Calculated properties

Calculations on Sn2OF2 (C2/m) with HSE yield a computed minimum direct band gap of 3.43 eV. With HSE, we obtain for Rb2GaCrI6 (P-1) a computed minimum direct band gap of 1.33 eV. With HSE, we obtain for NbMo2ReTe8 (Pmm2) a computed minimum direct band gap of 1.13 eV. With HSE, we obtain for sinhalite (MgAlBO4) a computed minimum direct band gap of 8.41 eV, a mass per unit volume of 3.46 g/cm³ and an E_compound − E_competing phases of -14 meV atom⁻¹. Experiment gives it a density of 3.48 g/cm³ (sinhalite, single crystal, natural gem, some iron). With r²SCAN, we obtain for KTaB2O6 (#26) a computed minimum direct band gap of 4.11 eV. With HSE, we obtain for RaPbHf2S6 (R3) a computed minimum direct band gap of 2.08 eV. With HSE, we obtain for KLaS2 (R-3m) a computed minimum direct band gap of 3.79 eV. Calculations on Ca3PN (#62) with HSE yield a computed minimum direct band gap of 2.07 eV. Calculations on defect chalcopyrite HgGa2Se4 (I-4) with HSE yield a computed minimum direct band gap of 1.90 eV and a computed E_gap with SO coupling of 1.75 eV. When it is measured, the smallest direct gap is 1.95 eV (thiogallate, 300 K, optical) and the band gap is 1.95 eV (300 K, unpolarized, optical absorption). Calculations on NaLi2Sb (#225) with HSE yield a computed minimum direct band gap of 2.45 eV, a mass per unit volume of 3.37 g/cm³ and an E_compound − E_competing phases of -10 meV atom⁻¹. Calculations on SrCd2Br3Cl3 (#157) with HSE yield a computed minimum direct band gap of 4.45 eV. With HSE, we obtain for Na5InO4 (#59) a computed minimum direct band gap of 3.31 eV. Calculations on RbTlO2 (#166) with HSE yield a computed minimum direct band gap of 2.22 eV. With r2SCAN+rVV10, we obtain for PbHClF2 (P21/m) a computed minimum direct band gap of 4.49 eV. Calculations on Nd2TiO2Se3 (C2/m) with HSE (remark: 4f levels left out) yield a computed minimum direct band gap of 0.75 eV. Calculations on Ga3Nb3Si2O13 (#189) with HSE yield a computed minimum direct band gap of 2.14 eV. Calculations on ThIrSb (#216) with HSE yield a computed minimum direct band gap of 1.07 eV. Calculations on LiBiO2 (#13) with HSE yield a computed minimum direct band gap of 3.50 eV. Calculations on NaAg(IO3)2 (#146) with r2SCANh yield a computed minimum direct band gap of 4.33 eV and a mass per unit volume of 5.01 g/cm³. With HSE, we obtain for Zn2MoO4Br2 (#5) a computed minimum direct band gap of 5.00 eV. With HSE, we obtain for zinc hydrogen sulfate (#14) a computed minimum direct band gap of 7.12 eV. With HSE, we obtain for RaNbO3F (#36) a computed minimum direct band gap of 5.64 eV. Calculations on Cs3Ge2Cl7 (#139) with HSE yield a computed minimum direct band gap of 1.82 eV. With HSE, we obtain for BaSrZnWO6 (F-43m) a computed minimum direct band gap of 4.60 eV. Experimentally, BaSrZnWO6 (Fm-3m) has a band gap of 3.5 eV (powder, 295 K, diffuse reflectance). With r2SCAN+U, we obtain for Li2CoTeO6 (#148) a computed minimum direct band gap of 1.32 eV. With HSE, we obtain for RaAc2Sn3O10 (#123) a computed minimum direct band gap of 3.69 eV, a mass per unit volume of 8.11 g/cm³ and an E_compound − E_competing phases of 88 meV atom⁻¹. Calculations on double perovskite Cs2AgAsCl6 (Fm-3m) with HSE06+D3 yield a computed minimum direct band gap of 3.25 eV, a mass per unit volume of 3.98 g/cm³ and an E_compound − E_competing phases of 8 meV atom⁻¹. Calculations on Cu2Ga2Se3S (#5) with HSE yield a computed minimum direct band gap of 1.55 eV, a mass per unit volume of 5.22 g/cm³ and an E_compound − E_competing phases of 5 meV atom⁻¹. As measured, CuGaS0.5Se1.5 (alloy, I-42d) has an optical gap of 1.67 eV (absorption). Calculations on ringwoodite (magnesium orthosilicate) with HSE yield a computed minimum direct band gap of 7.00 eV, a mass per unit volume of 3.57 g/cm³ and an E_compound − E_competing phases of 67 meV atom⁻¹. Experiment gives Mg2SiO4 (Fd-3m) a density of 3.56 g/cm³ (spinel, 298 K). Experiment gives Mg2SiO4 (forsterite, Pnma) a band gap of 8.8 eV (298 K, approximate value). With HSE, we obtain for In2ZrBr3Cl3 (#146) a computed minimum direct band gap of 3.31 eV. Calculations on Li10AuN3 (#47) with HSE yield a computed minimum direct band gap of 1.00 eV. With HSE, we obtain for Li4CaP2 (R-3m) a computed minimum direct band gap of 2.79 eV, a mass per unit volume of 1.87 g/cm³ and an E_compound − E_competing phases of 3 meV atom⁻¹.